DFT results

VMn3Te8 [R-3m]
functional: r2SCAN+rVV10
total magnetic moment per atom: 0.90 μ_B/atom

cubic TaRhCoZn [F-43m, #216], +3.6% biaxial strain in the (110) plane, other dimensions held
functional: r²SCAN
total magnetic moment per atom: 0.26 μ_B/atom

tetragonal Gd2MoO2 [I4/mmm, #139]
functional: MVS
total magnetic moment per atom: 3.60 μ_B/atom

rhombohedral Mn2S3 [R-3c, #167], at 6 GPa
functional: HSE12
total magnetic moment per atom: 0.00 μ_B/atom

kagome FeGe, -1.5% uniaxial strain along [0001]
functional: r²SCAN
total magnetic moment per atom: 1.10 μ_B/atom
lab value: unstrained FeGe (B20, P213): saturation moment per atom = 0.5 μB (bulk, field-saturated helimagnet)

orthorhombic Sr2CuF6 [Cmce, #64], +0.5% uniaxial strain along [100]
functional: HSE
total magnetic moment per atom: 0.11 μ_B/atom

tetragonal Ti2CoCu [I4/mmm, #139]
functional: GGA-PBEsol
total magnetic moment per atom: 0.12 μ_B/atom

orthorhombic Ta5VCoSb [Pmm2, #25]
functional: GGA-PBEsol
total magnetic moment per atom: 0.18 μ_B/atom

Co4LiIn3 [P4/mmm]
functional: OFR2
total magnetic moment per atom: 0.48 μ_B/atom

hexagonal VSe [P63/mmc, #194], -2.4% biaxial strain in the (10-10) plane
functional: GGA-PBEsol
remark: not the ground state
total magnetic moment per atom: 0.96 μ_B/atom

monoclinic CrGa [P21, #4], on the lattice of CrSn
functional: r²SCAN
total magnetic moment per atom: 0.00 μ_B/atom

cubic Ag2MnI6 [Fm-3m, #225]
functional: HSEsol
total magnetic moment per atom: 0.34 μ_B/atom

orthorhombic Mn2SeTe [Pmmn, #59]
functional: r²SCAN
remark: not the ground state
total magnetic moment per atom: 2.49 μ_B/atom

orthorhombic Li2RuO3 [Immm, #71]
functional: PBEsol+SOC
total magnetic moment per atom: 0.19 μ_B/atom

Ta2Cr2AlC3 [P63/mmc], -0.5% biaxial strain in the (0001) plane
functional: MGGAC
total magnetic moment per atom: 0.38 μ_B/atom

tetragonal SrMnGa [P4/nmm, #129]
functional: HSE
total magnetic moment per atom: 1.33 μ_B/atom

orthorhombic EuAg [Pnma, #62]
functional: r²SCAN
total magnetic moment per atom: 3.68 μ_B/atom

Ti2Mn2Ir2GaSi [C222], spins parallel
functional: SOGGA11
total magnetic moment per atom: 0.09 μ_B/atom

hexagonal NpP [P63/mmc, #194]
functional: LDA+U
total magnetic moment per atom: 1.78 μ_B/atom

tetragonal Rb5RhSeO2 [P4/mmm, #123]
functional: DD-r2SCANH
total magnetic moment per atom: 0.22 μ_B/atom

RbTiBr3 [P63/mmc]
functional: r²SCAN
remark: doubtful: the k-mesh, or the interpolation on it, may be too coarse
total magnetic moment per atom: 0.28 μ_B/atom

Sr2RuAlO6 [Fm-3m]
functional: PBEsol+SOC
remark: not the ground state
total magnetic moment per atom: 0.25 μ_B/atom

D022 VPt3 [I4/mmm, #139]
functional: optB88-vdW
total magnetic moment per atom: 0.15 μ_B/atom
lab value: saturation moment per atom = 0.025 μB (4.2 K, high-field magnetization to 150 kOe)

Fe [Fm-3m], +2.4% shear strain between [001] and [110]
functional: PBEsol+SOC
total magnetic moment per atom: 0.41 μ_B/atom
lab value: unstrained Fe (bcc, Im-3m): saturation moment per atom = 2.2 μB

trigonal KMoOsO6 [P-31m, #162]
functional: HSE
remark: doubtful: a missing or small moment may come from starting with too little spin, or none
total magnetic moment per atom: 0.00 μ_B/atom

cubic Mo4Cr3WMn4Ga4 [P-43m, #215], on the lattice of Mo4Cr3WMn4Al4
functional: AM05
total magnetic moment per atom: 0.48 μ_B/atom

monoclinic Sr2CrNbO6 [C2/m, #12], spins alternating (010) planes
functional: GGA-PBEsol
total magnetic moment per atom: 0.00 μ_B/atom

cubic ZrCo2Al [Pm-3m, #221]
functional: GGA-PBEsol
total magnetic moment per atom: 0.22 μ_B/atom
lab value: ZrCo2Al (Fm-3m): saturation moment per atom = 0.1975 μB

cubic MoO2 [Pa-3, #205], +2.4% shear strain between [001] and [110]
functional: r²SCAN
total magnetic moment per atom: 0.67 μ_B/atom

tetragonal Sc4TiCd5 [P4/mmm, #123]
functional: GGA-PBEsol
total magnetic moment per atom: 0.07 μ_B/atom

tetragonal Ti4Ag3AuHg8 [I4/mmm, #139]
functional: r²SCAN
total magnetic moment per atom: 0.50 μ_B/atom

orthorhombic Nb2WReSe8 [Pmm2, #25]
functional: rVV10
total magnetic moment per atom: 0.01 μ_B/atom